DFT results

Formula	Space group	Functional	Remark	Energy of formation [eV per atom]	observed
Ag3In3Sn2	Pmm2	GGA-PBEsol	doubtful: it includes the strain energy of another functional's geometry	0.06	-
tetragonal Ba2TiPbO6	P4/mmm	GGA-PBEsol	-	-2.46	-
rhombohedral Hg5SeTe4	R3m	r²SCAN	-	-0.19	-
tetragonal SiGa	I-4m2	SCAN	doubtful: it includes the strain energy of another functional's geometry	0.39	-
orthorhombic WZr2TaSi4	Pmmm	GGA-PBE	doubtful: it includes the strain energy of another functional's geometry	-0.24	-
GeSn5N8	I-4	PET-MAD-S 1.6 (machine-learned potential)	-	0.17	-
rutile niobium dioxide	P42/mnm	AM05	doubtful: it includes the strain energy of another functional's geometry	-2.48	formation enthalpy -797 kJ/mol (rutile type)
cubic Ru3HgC	Pm-3m	PET-OMat-S (machine-learned potential)	-	0.39	-
Sn2Ge5C	R3m	r²SCAN	-	0.31	-
BaPd2CSe	P4mm	GGA-PBEsol	-	-0.18	-
α-quartz silicon dioxide	P3221	GGA-PBEsol	-	-2.88	formation enthalpy -910.94 kJ/mol (alpha quartz)
monoclinic HfPtPd2Ge2	P2/m	r²SCAN	doubtful: it includes the strain energy of another functional's geometry	-0.47	-
tetragonal RbCr4F13	I-4	PBE+U	-	-2.86	-
monoclinic PtNi3SiGe3	Pm	PW91	doubtful: it includes the strain energy of another functional's geometry	-0.38	-
hexagonal TiMoAlC	P-6m2	GGA-PBEsol	-	-0.55	-
tetragonal YNi4P2	P42/mnm	GGA-PBE	-	-0.84	-
Sc2BiAlO6	P-6m2	SevenNet-l3i5+D3(BJ) (machine-learned potential)	-	-2.61	-
trigonal Hf2S3Te	P3m1	GGA-PBE	doubtful: it includes the strain energy of another functional's geometry	-1.24	-
hexagonal TlGaSeTe	P-6m2	PBE+D3(BJ)	-	-0.24	-
thenardite-type silver(I) sulfate	-	PBE+D3	doubtful: it includes the strain energy of another functional's geometry	-0.83	formation enthalpy -716 kJ/mol (298.15 K, evaluated thermochemical table)
CaZnSi2O6 clinopyroxene	-	r²SCAN	-	-2.87	-
monoclinic CaZrMn4Si4	C2/m	GGA-PBEsol	-	-0.54	-
orthorhombic Ta2VW3	Cmmm	SevenNet-0 (machine-learned potential)	-	-0.18	-
orthorhombic Cd3SnSe4	Cmmm	PET-OMat-S (machine-learned potential)	-	-0.47	-